{"compound": "Mn₂C", "space_group": "#194", "method": "HSE", "theoretical band gap [eV]": 0.00}
{"compound": "La₅SbBi₄", "space_group": "#87", "system": "-1% strain applied along the [001] axis", "method": "GGA-PBEsol", "theoretical band gap [eV]": 0.00}
{"compound": "urea (CH₄N₂O)", "system": "at p = 6 GPa", "method": "DFT-LDA", "theoretical band gap [eV]": 4.97, "measured": "CH4N2O (P-421m) at ambient pressure: optical gap 6.18 eV (optical data)"}
{"compound": "phosphorus oxybromide", "space_group": "#31", "system": "same cell size and shape as POCl₃", "method": "DD-PBE0", "theoretical band gap [eV]": 6.08}
{"compound": "Li₂SiSeO₆", "space_group": "#146", "method": "DFT-LDA", "theoretical band gap [eV]": 3.30}
{"compound": "Pb₆STe₅", "space_group": "#12", "method": "r²SCANh", "theoretical band gap [eV]": 1.35}
{"compound": "CsCuCoS₂", "space_group": "#119", "system": "+4.5% strain applied along the [001] axis", "method": "r²SCAN", "theoretical band gap [eV]": 0.00}
{"compound": "cesium fluorosilicate", "space_group": "#225", "method": "HSE", "theoretical band gap [eV]": 9.09}
{"compound": "Co2AuSn", "space_group": "P4/mmm", "system": "+2% biaxial strain in the (100) plane", "method": "PBEsol+SOC", "theoretical band gap [eV]": 0.00}
{"compound": "Li2TlGaSe4", "space_group": "I-42m", "system": "+3% shear strain between [001] and [110]", "method": "EV93", "theoretical band gap [eV]": 1.16}
{"compound": "WGa12", "space_group": "Im-3", "method": "AM05", "theoretical band gap [eV]": 0.00}
{"compound": "Mn2SnPb3", "space_group": "Fmm2", "system": "-1.2% biaxial strain in the (001) plane", "method": "PBEsol+DMFT", "theoretical band gap [eV]": 0.00}
{"compound": "Hf₂Pd₃Au₄", "space_group": "#12", "system": "uniaxial ε_[010] = +2.4%, ε_⊥ = 0", "method": "GGA-PBEsol", "theoretical band gap [eV]": 0.00}
{"compound": "ErPdAs", "space_group": "#216", "method": "HSE", "remark": "doubtful", "theoretical band gap [eV]": 0.44}
{"compound": "PdNb₂Se₆", "space_group": "#12", "system": "-1.5% equibiaxial strain in (100)", "method": "rVV10", "theoretical band gap [eV]": 0.00}
{"compound": "C4H9N7", "space_group": "P21/m", "system": "at 2 GPa", "method": "rVV10", "theoretical band gap [eV]": 4.58}
{"compound": "Ti₂S₂SeTe", "space_group": "#6", "method": "HSE12s", "theoretical band gap [eV]": 0.00}
{"compound": "SnGe₂", "space_group": "#180", "method": "HSE", "theoretical band gap [eV]": 0.00}
{"compound": "Li₃NbS₂Se₂", "space_group": "#9", "system": "Cc ordering, 67% unlike pairs", "method": "rSCAN", "remark": "doubtful: a label or description may not fit the structure that was computed", "theoretical band gap [eV]": 2.74}
{"compound": "Cu3N", "space_group": "Pm-3m", "method": "r²SCAN", "theoretical band gap [eV]": 0.23, "measured": "band gap 1.75 eV"}
{"compound": "CuGaF₄", "space_group": "#215", "system": "at p = 4 GPa", "method": "WC", "theoretical band gap [eV]": 0.00}
{"compound": "Cs4SrCaMg2Bi4", "space_group": "Fmm2", "method": "HSE", "theoretical band gap [eV]": 1.08}
{"compound": "C₈H₂₆Al₂N₄", "space_group": "#2", "system": "at p = 3 GPa", "method": "vdW-DF", "theoretical band gap [eV]": 4.08}
{"compound": "Eu₄Sb₂O", "space_group": "#139", "system": "+2.4% biaxial strain in (001), no Poisson relaxation", "method": "HSE", "theoretical band gap [eV]": 0.00}
{"compound": "In₂Au₄BiSb", "space_group": "#38", "system": "-1.6% strain applied along the [010] axis", "method": "GGA-PBEsol", "theoretical band gap [eV]": 0.00}
{"compound": "Ni₂CuAuSe₈", "space_group": "#12", "system": "same cell size and shape as Ni₂CuAuTe₈", "method": "vdW-DF-C09", "theoretical band gap [eV]": 0.00}
{"compound": "Ti4Al2CN", "space_group": "P-31m", "system": "at 10 GPa", "method": "GGA-PBEsol", "theoretical band gap [eV]": 0.00}
{"compound": "Mg₂Hg₂S₃Te", "space_group": "#160", "method": "revM11", "theoretical band gap [eV]": 5.62}
{"compound": "In2Ga5P6Sb", "space_group": "R3m", "method": "HSE", "theoretical band gap [eV]": 0.71}
{"compound": "Lu₂Zn₃Si", "space_group": "#69", "system": "same cell size and shape as Sc₂Zn₃Si", "method": "HSE", "theoretical band gap [eV]": 0.00}
{"compound": "ordered PtS₁.₆Se₀.₄", "space_group": "#164", "system": "+1% strain applied along the [11̄00] axis", "method": "HSE06+D3", "theoretical band gap [eV]": 1.05}
{"compound": "PuRu", "space_group": "#221", "system": "+2.4% strain applied along the [110] axis", "method": "HSE", "remark": "doubtful", "theoretical band gap [eV]": 0.00}